Calculated properties

r²SCAN gives Zn3Hg3Se4Te2 (#8) (at 1.5 GPa) a unit-cell parameter a of 15.69 angstrom, a cell parameter along the b axis of 4.249 angstrom, a c of 10.17 angstrom, a ρ of 6.964 g/cm³, a ⟨dNN⟩ of 2.527 angstrom and a shortest Zn–X distance (X in the first shell) of 2.430 angstrom.
HSE06 gives SrScRu2Ge2 (P4mm) a near-Fermi-level density of states (DOS, window half-width ≈ 0.2 eV) of 0.404 states/eV per atom.
HSE06 gives Zr3N2S (#194) a near-Fermi-level density of states (DOS, window half-width ≈ 0.4 eV) of 0.229 states/eV per atom.
PET-OMat-S (machine-learned potential) gives BaCaPBr (R-3m) (remark: doubtful: it relaxed to a cell whose proportions differ from the given one's by over 8%) a VRH shear modulus G of 6.90 GPa, a Hill Young's modulus EH of 17.45 GPa, an elastic tensor component C11 of 39.12 GPa, an elastic tensor component C12 of 17.51 GPa, an elastic tensor component C13 of 4.19 GPa and an elastic tensor component C33 of 10.26 GPa.
MS-PBEl gives Al2Ti6P (#189) an atomic volume of 16.3 Å³ per atom.
r²SCAN gives ZnHgSnGeP4 (I-4) an electron effective mass m* of 0.07 m_e.
PET-OMat-S (machine-learned potential) gives Ni4CaGeP2 (#123) (remark: without LO-TO splitting) a maximum zone-center phonon frequency (no LO-TO splitting) of 339 cm^-1.
HSE06 predicts that NbRh3In2 (P4/mmm) has a B0 of 189 GPa.
vdW-DF3-opt2 predicts that AlNiRuZr (#216) has a B0 of 178 GPa.
PBEsol predicts that PdSc3O (#140) has a formation enthalpy of -1.66 eV per atom.
PBEsol predicts that IrLiAs2O6 (#146) has a formation enthalpy of -1.19 eV per atom.
PBEsol gives AlB3N4 (#215) (-3% uniaxial strain along [111]) (remark: without LO-TO splitting) a maximum zone-center phonon frequency (no LO-TO splitting) of 1047 cm^-1.
PBEsol predicts that HgZn5S5Se (P3m1) has a computed direct gap Eg,dir of 0.789 eV.
PET-OMAD-S (machine-learned potential) predicts that Ga2Sc (#63) has an atomic volume of 17.8 Å³ per atom. Experiment gives Ga2Sc (Imma) a volume of 18.06 Å³/atom (diffraction).
rev-vdW-DF2 predicts that Hg2SrSi2 (#139) (remark: without LO-TO splitting) has a maximum zone-center phonon frequency (no LO-TO splitting) of 205 cm^-1.
MACE-MPA-0 (machine-learned potential) predicts that TlNa2PO4 (#44) has an atomic volume of 15.9 Å³ per atom.
WC predicts that CuAuS (#63) has an atomic volume of 17.8 Å³ per atom.
PET-MAD-S 1.6 (machine-learned potential) predicts that Ag2AuMg3 (#123) (remark: without LO-TO splitting) has a maximum zone-center phonon frequency (no LO-TO splitting) of 263 cm^-1.
HISS predicts that TlCaSeI (#160) has a computed bandgap energy of 2.91 eV.
HSE06 gives GaSc2N3 (#139) a computed direct gap Eg,dir of 1.578 eV.
vdW-DF3-opt2 predicts that Ni3InC (Pm-3m) has a near-Fermi-level density of states (DOS, window half-width ≈ 0.2 eV) of 0.450 states/eV per atom.
HSE06 predicts that GaAlNAs (R3m) (+1.2% shear strain between [0001] and [11-20]) has a computed bandgap energy of 0.00 eV.
r²SCAN gives MgCd2Zn4O7 (Cm) (+0.5% biaxial strain in the (001) plane) a strain energy of 0.401 meV/atom and a half-trace of the in-plane stress tensor (compression negative) of 1.190 GPa.
PBEsol predicts that Cu2Na2SeTe (#187) has a B0 of 39 GPa.